LaB3O6 (space group R3) was studied in DFT-HSE06, where its mean atomic volume equals 8.7 Å3/atom. Experimentally, LaB3O6 (C2/c) has a volume of 10.53 Å³/atom (diffraction). Sr4As2O (space group I4/mmm) was studied in r²SCAN+rVV10, where its net magnetization equals 0.00 μ_B/atom. InGaO3 II was studied in DFT-r2SCAN, where its E_form equals -1.96 eV per atom. Within DFT-r2SCAN, Ba3Ni2 (space group P-6m2) is found to have a G of 7 GPa and an elastic modulus of 19 GPa. SrNbO2N (space group Ima2) was studied in r²SCANh, where its mean atomic volume equals 13.1 Å3/atom. Within rev-vdW-DF2, ordered Cd0.5Zn0.5In2SnAs4 (space group C2) is found to have a net magnetization of 0.00 μ_B/atom. MgAlSiAs3 (space group C2221) was studied in DFT-r2SCAN, where its calculated minimum direct band gap equals 1.77 eV. NaSb (space group Pnma) was studied in DFT-r2SCAN, where its calculated E_g equals 0.00 eV. In experiments on NaSb (P21/c), the band gap is 0.82 eV. Within r²SCAN+U, with HSE06's ε∞, Na6Cu3Ti2GeO12 (space group Pc) is found to have an ε_s of 8.6. K3Li4Lu7SnO16 (space group R3m) was studied in DFT-HSE06, where its ε_inf equals 3.19, its minimum optical phonon frequency at q = 0 equals -28 cm⁻¹ and its highest zone-centre vibrational frequency including the LO shift equals 730 cm⁻¹. Rb3Ag2GaSeS3 (space group P21/c) was studied in r²SCAN+rVV10, where its mean atomic volume equals 30.1 Å3/atom. CuTe (space group Fm-3m) was studied in r²SCAN+rVV10, where its theoretical density equals 7.92 g/cm^3, its E_hull (compound itself excluded from the hull) equals 74 meV atom⁻¹, its cohesive energy of the solid equals 3.31 eV per atom and its density of states at the Fermi level equals 0.48 per eV per atom. Measurements on CuTe (Pmmn) find a cohesive energy of 578 kJ/mol (heats of formation). Measurements on CuTe (orthorhombic, Pmmn) find a density of 7.09 g/cm³ (298 K). Within r²SCAN+rVV10, an ordered Mg0.5Hg0.125Cd0.25Zn0.125Sb2(100) slab (space group I222) (remark: may be polar) is found to have an E_surf of 0.68 J/m². Si13C14P (space group R3) was studied in DFT-r2SCAN, where its transparency bandwidth above the lowest plasmon energy equals 1.49 eV, its photon-energy span of the hyperbolic band equals 0.00 eV, its chroma C* equals 9, its CIE L* equals 45, its color coordinate a* equals -3 and its CIE 1976 colour parameter b* equals -8. Within DFT-r2SCAN, Ag3B5O9 (space group P212121) (temperature: 300) is found to have a max. principal κ_L (300 K, BTE, r2SCAN) of 1.38 W/m·K, an isotopically pure average lattice thermal conductivity at 300 K (r2SCAN, BTE) of 1.16 W/m·K, a four-phonon contribution to the total scattering rate of heat-carrying phonons at 300 K (BTE, r2SCAN) of 10.6 %, a mean free path above which phonons carry half of the heat at 300 K (Boltzmann transport, r²SCAN) of 1.1 nm, a κ_L along a at 300 K (BTE, r2SCAN) of 1.38 W/m·K and a r2SCAN lattice thermal conductivity κ_L in the b direction at 300 K from the phonon Boltzmann equation of 0.78 W/m·K. Within DFT-HSE06, double perovskite La2MgGeO6 is found to have an E_form of -2.95 eV per atom. Within DFT-r2SCAN, HfTi2N (space group Cmmm) is found to have a net magnetization of 0.00 μ_B/atom. Within DFT-r2SCAN, a B19 WIr(001) slab is found to have a workfunction of 5.11 eV. Within ensemble Monte Carlo (on r²SCAN's valleys corrected by HSE06), BiScO4 (space group P-421m) (bands: hse06, direction: fastest, kelvin: 300, field: 300, length: 50) is found to have a peak drift velocity v_p of electrons of 1.78 10⁷ cm/s, a field strength at which the electron drift velocity rises to 90% of its maximum of 280 kV/cm, a relative decrease in electron velocity between the peak-velocity field and twice that field of 19 %, an electron drift velocity under an applied field of 300 kV/cm of 1.64 10⁷ cm/s, an average electron energy at 300 kV/cm of 0.138 eV and a transient electron drift velocity averaged over the initial 50 nm at 300 kV/cm of 1.59 10⁷ cm/s. CuAu2TaTe4 (space group P-42m) (temperature: 300) was studied in derived from AMSET without the carriers' screening of phonons (r²SCAN's bands fitted to HSE06's, with spin-orbit coupling), and from the phonons' Boltzmann equation (r²SCAN), where its maximum p-type thermoelectric figure of merit at 600 K (κ_L scaled from 300 K) equals 0.78. Within DFT-HSE06, KMgBr3 (space group Pnma) is found to have a HSE06 maximum zone-center phonon frequency without the non-analytical term correction of 245 cm⁻¹, a Raman scattering efficiency of the strongest peak above 50 cm⁻¹ (HSE06) of 10.7 10⁻⁹ per cm and steradian, a sum of HSE06 scattering efficiencies of all Raman peaks above 50 cm⁻¹ excluding longitudinal optical phonons of 18.5 10⁻⁹ per cm and steradian, a HSE06 area fraction of the strongest peak in the Raman spectrum of 58 % and a dominant Raman peak frequency from the HSE06 hybrid functional of 51 cm⁻¹. Rb7Th2Se8 (space group P-1) was studied in r²SCAN+rVV10, where its theoretical density equals 4.35 g/cm^3 and its cohesive energy of the solid equals 3.95 eV per atom. Within DFT-r2SCAN, CoMn2N3 (space group Imm2) is found to have a mean atomic volume of 10.6 Å3/atom. SrOs4B4 (space group P42/n) was studied in DFT-r2SCAN, where its theoretical density equals 12.77 g/cm^3, its cohesive energy of the solid equals 6.84 eV per atom and its density of states at the Fermi level equals 0.781 per eV per atom. Within the Boltzmann equation for a metal (on r²SCAN's electron-phonon coupling, with PBEsol's spin-orbit correction), PtCu3 (space group Pm-3m) (spin-orbit: if heavy) is found to have a phonon contribution to the electrical resistivity at 300 K of 4.15 micro-ohm cm, a ρ_ph(300 K) along the best-conducting direction (r2SCAN, SOC-corrected where applicable) of 4.15 micro-ohm cm, a ρ_max/ρ_min over directions (r2SCAN, SOC-corrected where applicable) of 1.00, an electronic mean free path ℓ at T = 300 K from r²SCAN, with any spin–orbit coupling correction included of 25.0 nm, a r2SCAN Drude scattering time τ of electrons at 300 K, including any SOC correction of 28.3 fs and an electrical resistivity of a square nanowire 8 nm wide at 300 K (r2SCAN, with any SOC correction) of 13.9 micro-ohm cm. In experiments on it, the resistivity is 2.7 μΩ cm (ordered L1_2, 298 K, phonon part only, residual resistivity subtracted). MnTiO4 (space group Cmmm) was studied in r²SCAN, with HSE06's ε∞, where its ε_s equals 66.8. Within r²SCAN+rVV10, the (111) surface of HgPtSe (space group F-43m) is found to have an E_surf of 0.23 J/m². an Au2Zn3(100) slab (space group Fdd2) was studied in r²SCAN+rVV10, where its E_surf equals 1.07 J/m². Within DFT-r2SCAN, HgS2 (space group Pnnm) is found to have a mean atomic volume of 25.5 Å3/atom. stibnite-type BiSbSe3 was studied in r²SCAN+rVV10, without spin-orbit coupling, at 300 K, where its DOS effective mass of electrons m_de equals 0.44 m₀ and its valence-band DOS effective mass equals 3.01 m₀. Within DFT-HSE06, Mo3Si4As4Se2S6 (space group Cm) is found to have a calculated E_g of 1.56 eV. a Mg5HgSi(101) slab (space group P4/mmm) was studied in DFT-r2SCAN, where its E_surf equals 0.70 J/m².